Simulation summary

[GGA-PBEsol] ScYN2 (space group P3m1): V/N = 15.1 A^3/atom
[r²SCAN+D3(BJ)] AlB4N3As2 (space group Cm): directional harmonic mean hole mass ⟨1/mh*⟩⁻¹ = 0.478 mₑ
[RPBE] CuPt-ordered AlGaAs2: calculated direct band gap = 0.704 eV
[GGA-PBEsol] SnSi15 (space group No. 38): calculated energy gap = 0.18 eV
[PET-MAD-S 1.6 (machine-learned potential)] CaPbTe2 (space group No. 123), +1.6% biaxial strain in the (001) plane: energy difference ΔE with respect to the unstrained lattice = 5.579 meV atom⁻¹, mean in-plane normal stress in the tension-positive convention = 1.586 GPa
[PET-OMat-S+D3(BJ) (machine-learned potential)] Sn3GeSi2N8 (space group Pm), +1.5% biaxial strain in the (010) plane: energy difference ΔE with respect to the unstrained lattice = 5.835 meV atom⁻¹, mean in-plane normal stress in the tension-positive convention = 4.508 GPa
[GGA-PBE] W2MoN3 (space group No. 38), -3% biaxial strain in the (010) plane: density of states within about 0.2 eV of the Fermi energy = 0.507 states/eV per atom, mean in-plane normal stress in the tension-positive convention = -24.58 GPa
[SevenNet-l3i5 (machine-learned potential)] In4SbAs3 (space group No. 156), +0.8% biaxial strain in the (0001) plane: energy difference ΔE with respect to the unstrained lattice = 0.978 meV atom⁻¹, mean in-plane normal stress in the tension-positive convention = 0.623 GPa
[PET-OMat-S (machine-learned potential)] Sc3InN4 (space group No. 123): formation enthalpy = -1.38 eV per atom
[LDA+U] Bi2FeAlO6 (space group No. 146), +1% uniaxial strain along [0001]: directional harmonic mean hole mass ⟨1/mh*⟩⁻¹ = 1.926 mₑ, largest on-site spin moment = 4.194 μB
[MACE-MPA-0+D3(BJ) (machine-learned potential)] LiSbSe2, freestanding sheet, +2% biaxial strain in its plane: lowest optical-branch frequency at the BZ center (negative for an imaginary mode) = -30.43 cm-1
[GGA-PBE] Hf2SSeTe2 (space group No. 12): formation enthalpy = -1.11 eV per atom
[PBEsol0] SnO (space group Pmn21): calculated energy gap = 2.65 eV; vs experiment: SnO (P4/nmm): band gap = 0.7 eV (indirect, optical absorption)
[PBE+U] Na2Mn3PdO6 (space group P-1): formation enthalpy = -1.54 eV per atom
[PBE+U] sidorenkite (Na3MnCPO7), +2% uniaxial strain along [001]: net spin moment = 0.38 μB per atom
[r2SCAN meta-GGA] Pb2ZrSnO6 (space group No. 123), at 2.5 GPa: calculated energy gap = 2.80 eV
[WC] Co (space group Fd-3m): density of states within about 0.2 eV of the Fermi energy = 1.158 states/eV per atom, near-EF spin polarization = -75.86 %, largest on-site spin moment = 1.852 μB; vs experiment: Co (phase not stated): ordered moment = 1.71 μB (for Co, spin moment, 3d plus 4s, neutron diffraction)
[GGA-PBEsol] KI (space group No. 225), -1.5% uniaxial strain along [110]: V/N = 42.9 A^3/atom; vs experiment: unstrained KI (Fm-3m): volume = 43.78 Å³/atom (diffraction)
[GGA-PBEsol] Sr3O2Se (space group No. 139): V/N = 22.0 A^3/atom
[GGA-PBE] NiAl (space group No. 187): theoretical density = 5.642 g/cm^3, avg. NN distance rNN = 2.486 angstrom, a-axis lattice constant = 2.764 angstrom, unit-cell edge length c = 3.812 angstrom, mean distance d_avg of the 12 nearest atoms from the Al site = 2.625 angstrom; vs experiment: NiAl (B2, Pm-3m): density = 5.9 g/cm³ (approximate)
[DFT-LDA] CuCl2 (space group No. 58): density of states within about 0.2 eV of the Fermi energy = 0.896 states/eV per atom, near-EF spin polarization = -1.58 %, largest on-site spin moment = 0.237 μB; vs experiment: CuCl2 (monoclinic layered, C2/m): ordered moment = 0.5 μB (for Cu, 2 K, neutron powder diffraction)
[DFT-LDA] Re2Se4Cl5 (space group No. 1): largest on-site spin moment = 0.672 μB
[GGA-PBEsol] GaB3As2Sb2 (space group No. 156): V/N = 17.9 A^3/atom
[HSE06 hybrid DFT] LaTaO4 (space group No. 65): calculated energy gap = 3.55 eV
[DFT-LDA] TiNbO4 (space group No. 119), +2.4% biaxial strain in the (001) plane: density of states within about 0.2 eV of the Fermi energy = 0.624 states/eV per atom
[GGA-PBEsol] ZrSn2SiO8 (space group No. 156): directional harmonic mean hole mass ⟨1/mh*⟩⁻¹ = 3.411 mₑ
[GGA-PBEsol] Pt2Ge3 (space group No. 62), +2.4% uniaxial strain along [001], other dimensions held: calculated energy gap = 0.00 eV
[GGA-PBE] ZrSiC2 (space group P3m1): formation enthalpy = -0.07 eV per atom
[GGA-PBEsol] Pb2CGe (space group R3m): density of states within about 0.2 eV of the Fermi energy = 0.250 states/eV per atom, avg. Fermi velocity vF = 5.718 10⁵ m/s
[PBEsol+D3(BJ)] Zn2PCl (space group No. 156), +3% biaxial strain in the (0001) plane: V/N = 21.3 A^3/atom
[SevenNet-l3i5 (machine-learned potential)] LaCo2C2 (space group No. 139): B0 = 134 GPa
[rev-vdW-DF2] PbWS2Se2 (space group No. 10), -0.8% uniaxial strain along [001]: a-axis lattice constant = 5.673 angstrom, b-axis lattice constant = 3.395 angstrom, unit-cell edge length c = 7.219 angstrom, theoretical density = 7.383 g/cm^3, avg. NN distance rNN = 2.523 angstrom, d_min(W–first shell) = 2.424 angstrom